First-principles data

hexagonal K2ReH9 (space group P-62m)
functional: HSE06
calculated band gap: 6.44 eV

monoclinic Cs2ZnGe3S8 (space group P21/c), on the r2SCAN+rVV10 structure
functional: G0W0@r²SCAN
remark: it relaxed far from the starting structure
calculated band gap: 3.92 eV
experiment: Cs2ZnGe3S8 (phase not stated): band gap = 3.32 eV

orthorhombic HoCoO3 (space group Pnma), on the r2SCAN+U structure
functional: B3LYP
remark: 4f levels left out
calculated band gap: 3.36 eV

wurtzite-stannite Cu2CdGeS4 (space group Pmn21)
functional: revTPSS
calculated band gap: 0.50 eV
experiment: band gap = 2.05 eV (orthorhombic wurtzite-like, quoted from earlier experiment)

pyrochlore Y2Ti2O7 (space group Fd-3m)
functional: LDA
calculated band gap: 2.87 eV

wolframite-type FeWO4
functional: r²SCAN+rVV10
calculated band gap: 0.47 eV

iridarsenite (IrAs2), on the r2SCAN structure
functional: DD-RSH-CAM with spin-orbit coupling
calculated band gap: 1.05 eV
experiment: optical gap = 1.0 eV (300 K, direct, approximate)

hexagonal perovskite Ba5Nb4O15, on the r2SCAN structure
functional: HISS
calculated band gap: 4.80 eV
experiment: optical gap = 3.91 eV (at an unstated temperature, from the onset of diffuse reflectance, on a powder)

wolframite NiWO4
functional: HSE06+D3
remark: D3 may have made this false
calculated band gap: 4.06 eV
experiment: band gap = 2.97 eV (wolframite)

orthorhombic BaLa2In2Se7 (space group Pbam), on the r2SCAN+rVV10 structure
functional: DD-r²SCANH with spin-orbit coupling
calculated band gap: 1.76 eV

LiCa3OsO6 (space group R-3c)
functional: RPBE
calculated band gap: 0.99 eV

akimotoite (MgSiO3)
functional: r²SCAN+D4
calculated band gap: 7.19 eV
experiment: MgSiO3 (enstatite, Pbca): band gap = 8.8 eV (300 K, normal-incidence specular reflectance)

Ag8SnSe6 (space group Pmn21), on the r2SCAN structure
functional: B3LYP
remark: it relaxed far from the starting structure
calculated band gap: 1.10 eV
experiment: band gap = 0.82 eV

tetragonal RbPb2Br5 (space group I4/mcm), on the r2SCAN+rVV10 structure
functional: G0W0@PBE
calculated band gap: 4.52 eV
experiment: optical gap = 3.51 eV (tetragonal layered, powder, optical absorption spectroscopy)

orthorhombic Rb2CuVS4 (space group Fddd)
functional: r²SCAN+rVV10
calculated band gap: 1.45 eV

monoclinic Pb3Bi(PO4)3 (space group Cc)
functional: PBE0
calculated band gap: 5.81 eV